Simulation summary

With DFT (PBEsol), we obtain for Sn₃C₂Ge (space group P6₃mc, hexagonal) ((112̄0) in-plane biaxial strain of +1.5%) a cell volume per atom of 19.9 Å³/atom.
Calculations on MoLiInO₄ (space group Cm, monoclinic) with DFT (PBEsol) yield a cell volume per atom of 17.9 Å³/atom.
Calculations on Sc3In2AlN6 (space group P3m1) (+0.75% biaxial strain in the (0001) plane) with DFT (PBEsol) yield a cell volume per atom of 11.3 Å³/atom.
Calculations on Fe₂LaGe₂ (space group I4/mmm, tetragonal) with PET-MAD-S 1.6 (machine-learned potential) yield a cell volume per atom of 17.3 Å³/atom.
With SevenNet-0 (machine-learned potential), we obtain for Al₂GaBP₄ (space group P3m1, trigonal) a cell volume per atom of 18.3 Å³/atom.
Calculations on AlGa₂Sb₃ (space group I4̄m2, tetragonal) with PET-MAD-S 1.6 (machine-learned potential) yield a cell volume per atom of 29.1 Å³/atom.
Experiment gives Si (Fd-3m) a volume of 20.02 Å³/atom (298 K, diffraction). With DFT (PBE), we obtain for beta-tin Si (space group I4₁/amd, tetragonal) a cell volume per atom of 15.2 Å³/atom.
With DFT (PBE), we obtain for Mn₂Sm₃GeSi (space group Pbcm, orthorhombic) a cell volume per atom of 21.5 Å³/atom.
In the lab, unstrained SrRuO3 (Pnma) shows a volume of 12.08 Å³/atom (diffraction). With DFT (PBEsol), we obtain for SrRuO3 (space group I4/mcm) (-1% biaxial strain in the (001) plane) a cell volume per atom of 11.7 Å³/atom.
With DFT (PBEsol), we obtain for PdFe (space group R3̄m, rhombohedral) ((0001) in-plane biaxial strain of -2%) a cell volume per atom of 13.0 Å³/atom.
With PBE+U, we obtain for CrSO₄ (space group Pnma, orthorhombic) a cell volume per atom of 13.0 Å³/atom.
With DFT (PBE), we obtain for PbHgSTe (space group R3m, rhombohedral) (external pressure of 2 GPa) a cell volume per atom of 33.6 Å³/atom.
With MACE-MPA-0 (machine-learned potential), we obtain for Nb₂TaN₃ (space group P6̄m2, hexagonal) (uniaxially strained by -2% along [112̄0]) a cell volume per atom of 10.8 Å³/atom.
With DFT (PBEsol), we obtain for KScN2I2 (space group P4/mbm) a cell volume per atom of 29.7 Å³/atom.
Calculations on MgZnAsCl (space group P3m1) (at 1.5 GPa) with DFT-LDA yield a cell volume per atom of 21.7 Å³/atom.
With PET-OMat-S (machine-learned potential), we obtain for Ta₃WO₈ (space group Cmmm, orthorhombic) ((001) in-plane biaxial strain of +1%) a cell volume per atom of 12.4 Å³/atom.
Calculations on GeSe₂ (space group Ibam, orthorhombic) with PBE+D3(BJ) yield a cell volume per atom of 28.1 Å³/atom.
With MEAM (force field), we obtain for NiCoFe₂ (space group Pmma, orthorhombic) ((010) in-plane biaxial strain of +1%) a cell volume per atom of 11.6 Å³/atom.
Calculations on SnSiO₄ (space group C2, monoclinic) with DFT (PBE) yield a cell volume per atom of 18.8 Å³/atom.
Measurements on HBr (Cmc21) find a volume of 23.36 Å³/atom (diffraction). Calculations on HBr phase III (space group Cmc21) with rev-vdW-DF2 yield a cell volume per atom of 22.3 Å³/atom.
As measured, CuI (F-43m) has a volume of 29.08 Å³/atom (diffraction). Calculations on marshite (CuI) (input structure: Pc, No. 7) with PBE+D3(BJ) yield a cell volume per atom of 26.6 Å³/atom.
Calculations on Sn₂GeC (space group I2₁2₁2₁, orthorhombic) ((001) in-plane biaxial strain of +3.6%) with PET-OMAD-S (machine-learned potential) yield a cell volume per atom of 21.4 Å³/atom.
With rev-vdW-DF2, we obtain for NbCoSe₄ (space group P6̄m2, hexagonal) ((0001) in-plane biaxial strain of -1%) a cell volume per atom of 19.4 Å³/atom.
When unstrained GaAs (F-43m) is measured, the volume is 22.59 Å³/atom (diffraction). With DFT (PBEsol), we obtain for wurtzite GaAs (space group P63mc) (+1.5% biaxial strain in the (0001) plane) a cell volume per atom of 23.6 Å³/atom.
With SevenNet-l3i5 (machine-learned potential), we obtain for TaZr₃Hf₂N₆ (space group P3m1, trigonal) ((0001) in-plane biaxial strain of -4.5%) a cell volume per atom of 11.0 Å³/atom.
With DFT (PBEsol), we obtain for InAlO3 (space group Pm-3m) (at 6 GPa) a cell volume per atom of 9.7 Å³/atom.
With r2SCAN meta-GGA, we obtain for Hg₂SnCdSe₄ (space group Pmmm, orthorhombic) a cell volume per atom of 24.3 Å³/atom.
Experimentally, CuKO (I-4m2) has a volume of 19.82 Å³/atom (diffraction). Calculations on CuKO (space group F4̄3m, cubic) with MACE-MPA-0 (machine-learned potential) yield a cell volume per atom of 17.3 Å³/atom.
Experimentally, SiC (P3m1) has a volume of 10.35 Å³/atom (diffraction). With DFT (PBEsol), we obtain for 39R-SiC (space group R3m, rhombohedral) a cell volume per atom of 10.4 Å³/atom.
In experiments on Sn (I41/amd), the volume is 27.05 Å³/atom (diffraction). Calculations on Sn (space group Fm3̄m, cubic) with PET-MAD-S 1.6 (machine-learned potential) yield a cell volume per atom of 27.2 Å³/atom.
Calculations on Sc2Ge2Te5 (space group P3m1) (P3m1 order with 14% unlike pairs) with rev-vdW-DF2 yield a cell volume per atom of 28.6 Å³/atom.
With DFT (PBE), we obtain for Pb₃C₂Ge (space group P3m1, trigonal) (uniaxially strained by +3% along [0001]) a cell volume per atom of 24.2 Å³/atom.